With DFT (LDA), we obtain for Al2Mn3Si3O12 garnet a bulk modulus of 182 GPa. When it is measured, the bulk modulus is 177.6 GPa (isothermal). With PET-OMat, Reuss's bound at 300 K, on a structure that the potential relaxed and DFT didn't, we obtain for rock-salt magnesium monosulfide (Fm-3m) a bulk modulus of 70 GPa. In experiments on MgS (Fm-3m), the bulk modulus is 78.9 GPa. With r2SCAN, Reuss's bound, as under hydrostatic pressure, we obtain for brucite Mg(OH)2 (P-3m1) a bulk modulus of 46 GPa. Measurements on it find a bulk modulus of 36.7 GPa (brucite (CdI2-type, trigonal), single crystal, 300 K, Brillouin spectroscopy). With PBE0, Reuss's bound, as under hydrostatic pressure, we obtain for iron(III) oxychloride (Pmmn) a bulk modulus of 3 GPa. In the lab, it shows a bulk modulus of 45 GPa (FeOCl type, 6 K, XRD equation of state). Calculations on wurtzite indium mononitride (P63mc) with DFT-HSE06 yield a bulk modulus of 144 GPa. In the lab, InN (P63mc) shows a bulk modulus of 125.5 GPa (wurtzite, X-ray diffraction). Calculations on γ-tritin tetranitride with optB88-vdW yield a bulk modulus of 162 GPa. Experimentally, Sn3N4 (Fd-3m) has a bulk modulus of 158 GPa (powder, high-pressure X-ray diffraction in argon). With PBEsol, Reuss's bound, as under hydrostatic pressure, we obtain for Y-124 (Y-124) a bulk modulus of 115 GPa. In experiments on it, the bulk modulus is 112 GPa (124, 301 K, high-pressure x-ray diffraction). With DFT-r2SCAN, we obtain for hcp elemental ruthenium (P63/mmc) a bulk modulus of 341 GPa. Experimentally, it has a bulk modulus of 321 GPa (hexagonal). With HSE06+D3, we obtain for α-chromic oxide a bulk modulus of 249 GPa. When Cr2O3 (R-3c) is measured, the bulk modulus is 238 GPa (eskolaite, isothermal). With revTPSS, we obtain for pyrochlore yttrium dititanate a bulk modulus of 193 GPa. Experimentally, it has a bulk modulus of 170.7 GPa (single crystal, resonant ultrasound spectroscopy). Calculations on A15 trivanadium silicide with DFT (LDA) yield a bulk modulus of 224 GPa. Experimentally, V3Si (Pm-3n) has a bulk modulus of 176.37 GPa (298 K, adiabatic). Calculations on cubic perovskite barium zirconium oxide with optB88-vdW yield a bulk modulus of 157 GPa. With vdW-DF3-opt2, we obtain for TiOCl (Pmmn) a bulk modulus of 43 GPa. Measurements on it find a bulk modulus of 31 GPa (orthorhombic layered oxyhalide, ambient-pressure phase, 300 K, synchrotron x-ray powder diffraction). Calculations on rock-salt potassium bromide (Fm-3m) with SCAN yield a bulk modulus of 17 GPa. When it is measured, the bulk modulus is 14.7 GPa (ultrasonic). Calculations on L12 AuCu3 (Pm-3m) with r2SCANh yield a bulk modulus of 156 GPa. When it is measured, the bulk modulus is 152 GPa. Calculations on D024 Ni3Ti with BLYP yield a bulk modulus of 171 GPa. With revPBE, we obtain for C15 ZrCr2 (Fd-3m) a bulk modulus of 173 GPa. In experiments on it, the bulk modulus is 162 GPa (C15). With AFQMC, under hydrostatic pressure, we obtain for B4C (Cm) (on the r2SCAN structure) (remark: in a supercell of 15 atoms, carried to the infinite crystal by the RPA) a bulk modulus of 241 GPa. Experiment gives B4C (R-3m) a bulk modulus of 247 GPa. Calculations on Cs2AgBiBr6 (Fm-3m) with MS2 yield a bulk modulus of 24 GPa. Experiment gives it a bulk modulus of 27.3 GPa. With B3LYP, we obtain for AlSb (F-43m) a bulk modulus of 50 GPa. Measurements on it find a bulk modulus of 59.3 GPa (single crystal, 300 K). Calculations on zinc-blende aluminium arsenide (F-43m) (geometry optimized with r2SCAN) with AFQMC, under hydrostatic pressure (remark: in a supercell of 8 atoms, carried to the infinite crystal by the RPA) yield a bulk modulus of 79 GPa. Experimentally, it has a bulk modulus of 77 GPa (zincblende). With DFT-PBEsol, we obtain for L12 Rh3Zr (Pm-3m) a bulk modulus of 239 GPa. With BLYP, we obtain for o-Fe7C3 (Pnma) a bulk modulus of 199 GPa. When Fe7C3 (hexagonal, ferromagnetic, P63mc) is measured, the bulk modulus is 186 GPa (300 K, powder XRD in diamond-anvil cell). Calculations on trippkeite copper(II) metaarsenite with LAK yield a bulk modulus of 39 GPa.